Simulation summary

Compound & Space group & System & Theory & Remark & Volume [Å³/atom] & measured \\
\hline
monoclinic Ge₂SnTe₄ & #12 & (001)-plane biaxial strain: -0.8% & PET-MAD-S 1.6 (machine-learned potential) & - & 30.3 & - \\
tetragonal CuPt₄Ni₃ & #123 & +2% [001] uniaxial strain & PET-OMat-S (machine-learned potential) & - & 13.5 & - \\
rhombohedral ZrHf₂N₂ & #160 & P = 2.5 GPa & PET-OMat-S (machine-learned potential) & - & 14.0 & - \\
tetragonal Al₂Co₄MoTa & #123 & (001)-plane biaxial strain: +0.75% & MACE-MPA-0 (machine-learned potential) & - & 12.8 & - \\
monoclinic Pb₂Te₅ & #12 & - & WC & doubtful: it relaxed to a cell whose proportions differ from the given one's by over 8% & 32.8 & - \\
Ca3TeO6 & R-3 & - & LAK & - & 13.5 & - \\
IrNi3Ge2Si2 & Pm & -2.4% uniaxial strain along [001] & PET-OMat-S (machine-learned potential) & - & 13.5 & - \\
cubic CaH₂ & #225 & (001)-plane biaxial strain: -0.5% & PET-MAD-S 1.6 (machine-learned potential) & - & 12.9 & unstrained CaH2 (Pnma): volume = 12.25 Å³/atom (150 K, diffraction) \\
trigonal SnPdAg₂ & #156 & - & LDA & - & 17.5 & - \\
orthorhombic Zr₃CdO & #63 & - & MACE-MPA-0 (machine-learned potential) & - & 18.4 & - \\
monoclinic C₁₃H₁₀N₄O₅ & #5 & P = 0.5 GPa & r²SCAN+D3(BJ)-ATM & - & 9.3 & C13H10N4O5 (C2) at ambient pressure: volume = 9.89 Å³/atom (120 K, diffraction) \\
tetragonal Hg₅Cu₄Mn & #123 & (001)-plane biaxial strain: -1.2% & r2SCAN & - & 16.6 & - \\
trigonal Cd₂Cr₄CAs & #164 & - & HSE06 & not the ground state; doubtful & 13.3 & - \\
monoclinic ZnSnMg₂O₄ & #10 & P = 16 GPa & SCAN & - & 10.2 & - \\
A15 AuTa₃ & - & (111)-plane biaxial strain: -2% & EAM (force field) & - & 18.7 & unstrained AuTa3 (Pm-3n): volume = 17.78 Å³/atom (diffraction) \\
monoclinic Pb₃As₂O₈ & #12 & - & rev-vdW-DF2 & doubtful: it relaxed to a cell whose proportions differ from the given one's by over 8% & 15.2 & Pb3As2O8 (P21/c): volume = 15.04 Å³/atom (diffraction) \\
tetragonal ScAsS₄ & #82 & - & LDA & - & 21.5 & - \\
monoclinic In₅AgAuPd₅ & #8 & (100)-plane biaxial strain: +0.5% & r2SCAN & - & 20.7 & - \\
monoclinic C₃H₆CrN₂O₆ & #11 & (001)-plane biaxial strain: -2.25% & r²SCAN+rVV10 & - & 9.6 & - \\
monoclinic PtTiZr₂S₈ & #10 & +1.2% [010] uniaxial strain & r²SCAN+D3(BJ) & - & 21.0 & - \\
BaZn2 & Imma & - & r2SCAN & - & 25.7 & - \\
tetragonal Eu₂Cs₂PAs & #99 & - & r2SCAN & - & 38.2 & - \\
cubic TaHf₃N & #221 & - & PBEsol & - & 17.0 & - \\
RuAl3 & P63/mmc & - & MACE-MPA-0 (machine-learned potential) & - & 15.3 & - \\
BaHgCu2P2 & P-3m1 & - & SevenNet-0 (machine-learned potential) & doubtful: it relaxed to a cell whose proportions differ from the given one's by over 8% & 20.8 & - \\
CaTcF6 & R-3 & -2% biaxial strain in the (0001) plane & PET-MAD-S 1.6 (machine-learned potential) & - & 18.1 & - \\
rhombohedral As₂SSe₂ & #166 & P = 4 GPa & r²SCAN+D3(BJ) & - & 20.3 & - \\
orthorhombic ZnCa₃O₄ & #38 & - & PBEsol & - & 16.4 & - \\
Cr3Fe & Cmcm & -1.6% biaxial strain in the (001) plane & r2SCAN & - & 11.1 & - \\
cubic AgNaCs₂F₆ & #225 & - & LDA & - & 15.9 & - \\
tetragonal Al₃NiRhPt & #99 & -1.2% [110] uniaxial strain & PBEsol & - & 13.0 & - \\
monoclinic TeSe₃O₈ & #6 & +2% [010] uniaxial strain & r²SCAN+D3(BJ) & - & 14.4 & - \\